Calculated properties

K2PdClBr3 (space group Amm2) was studied in evGW@r2SCAN, where its calculated bandgap equals 4.54 eV. In3Ga2P2Sb3 (space group C2) (+1.6% biaxial strain in the (010) plane, other dimensions held) was studied in LDA, where its calculated bandgap equals 0.00 eV. Within MN15-L, CdMg2SeTe2 (space group C222) (on the lattice of CdMg2STe2) is found to have a calculated bandgap of 1.48 eV. Within r2SCAN0, Sb<sub>2</sub>Te<sub>5</sub> (space group No. 43) (remark: doubtful: it relaxed to a cell whose proportions differ from the given one's by over 8%) is found to have a calculated bandgap of 2.12 eV. TaNbPt4Al6 (space group I4/mmm) was studied in HSE06, where its calculated bandgap equals 0.00 eV. MoCu<sub>3</sub> (space group No. 59) (on the lattice of MoNi3) was studied in HISS, where its calculated bandgap equals 0.00 eV. Within sX-LDA, ScInGa<sub>2</sub>N<sub>4</sub> (space group No. 166) (+2.4% biaxial strain in the (0001) plane) is found to have a calculated bandgap of 2.11 eV. Pb<sub>5</sub>ZnS<sub>6</sub> (space group No. 164) was studied in HSE12, where its calculated bandgap equals 0.82 eV. Measurements on Al0.6Ga0.4N (alloy, wurtzite, P63mc) find a band gap of 4.72 eV (film, 295 K, optical transmission). Within HSE12+SOC, Ga<sub>2</sub>Al<sub>3</sub>N<sub>5</sub> (space group No. 160) is found to have a calculated bandgap of 4.61 eV. Within HSE06, Mg<sub>2</sub>Cd<sub>3</sub>S<sub>5</sub> (space group No. 44) is found to have a calculated bandgap of 2.76 eV. Within vdW-DF3-opt1, ZrSnPt3Se10 (space group P3m1) is found to have a calculated bandgap of 0.00 eV. GaAl<sub>2</sub>N<sub>2</sub>P (space group No. 8) was studied in HSE06, where its calculated bandgap equals 0.94 eV. Mg<sub>2</sub>Hg<sub>2</sub>S<sub>3</sub>Se (space group No. 156) (on the lattice of Mg2Cd2S3Se) was studied in HSE06, where its calculated bandgap equals 1.18 eV. Within TM, Rb<sub>2</sub>AcYTe<sub>2</sub>S<sub>2</sub> (space group No. 10) is found to have a calculated bandgap of 1.84 eV. SrAgSCl (space group No. 129) (+2.4% uniaxial strain along [001]) was studied in PBEsol, where its calculated bandgap equals 1.17 eV. Within HSE06, Mg4InGaBi2N8 (space group Pm) is found to have a calculated bandgap of 1.43 eV. monoclinic MgCdHgSnO4 (space group Cm) was studied in LDA, where its calculated bandgap equals 0.00 eV. Sc<sub>2</sub>Ti<sub>3</sub>Ir (space group No. 166) was studied in HISS, where its calculated bandgap equals 0.00 eV. Within r2SCAN, Ti2MnTl (space group P4/mmm) is found to have a calculated bandgap of 0.00 eV. Within r2SCAN, ScSb3Se4Te2 (space group Cm) is found to have a calculated bandgap of 0.67 eV. Within PBEsol, CsLaCdTe<sub>3</sub> (space group No. 63) is found to have a calculated bandgap of 1.67 eV. As measured, SrIrO3 (Pnma) has a band gap of 0 eV (a metal, no gap). Within HSE06, SrIrO<sub>3</sub> (space group No. 74) is found to have a calculated bandgap of 0.00 eV. Within r2SCAN, Sc<sub>2</sub>InBN<sub>4</sub> (space group No. 160) is found to have a calculated bandgap of 1.15 eV. Within HSE06, Si<sub>4</sub>S<sub>7</sub>O (space group No. 1) (on the lattice of Ge4S7O) is found to have a calculated bandgap of 3.66 eV. In experiments on RhP (phase not stated), the band gap is 0 eV (a metal, no gap). RhP (space group No. 63) was studied in HSE06, where its calculated bandgap equals 0.00 eV. Mg<sub>5</sub>S<sub>4</sub>Te (space group No. 119) (+1% biaxial strain in the (001) plane) was studied in PBEsol, where its calculated bandgap equals 1.70 eV. Within HSE06+D3(BJ), Bi<sub>3</sub>SbSe<sub>2</sub>Te<sub>4</sub> (space group No. 160) (-0.75% uniaxial strain along [1-100]) is found to have a calculated bandgap of 0.65 eV. Within HSE06, MgScIrGe (space group No. 216) is found to have a calculated bandgap of 0.86 eV. Ca<sub>6</sub>Bi<sub>3</sub>IBr<sub>2</sub> (space group No. 12) was studied in HSE06, where its calculated bandgap equals 1.33 eV. PtAuGa (space group No. 194) was studied in HSE06, where its calculated bandgap equals 0.00 eV. Within r2SCAN+SOC, LaHg3Al (space group I4mm) (+0.5% biaxial strain in the (001) plane) is found to have a calculated bandgap of 0.00 eV. Ti<sub>2</sub>Pt<sub>2</sub>Cu<sub>2</sub>InAl (space group No. 115) was studied in rVV10, where its calculated bandgap equals 0.00 eV.